Simulation summary

Task: estimate the PBEsol result for the (110) surface of zinc-blende GaP in F-43m (3.8 Å film).
Answer: ionization energy 5.59 eV
In experiments on it, the ionisation energy is 6.01 eV ((110) face).

Q: What does PBEsol give for the (10-11) surface of TiO2 in P3221 (3.9 Å film)?
A: The ionization energy is 7.47 eV.
As measured, TiO2 (anatase, I41/amd) has an ionisation energy of 7.3 eV (valence band maximum relative to vacuum).

Q: What does PBE0@PBE give for the (11-20) surface of BeCdSSe in R3m (3.9 Å film)?
A: The ionization energy is 7.27 eV.

Q: What does PBEsol give for the (11-20) trigonal InGaPSb surface in P3m1 (4.2 Å film)?
A: The ionization energy is 5.34 eV.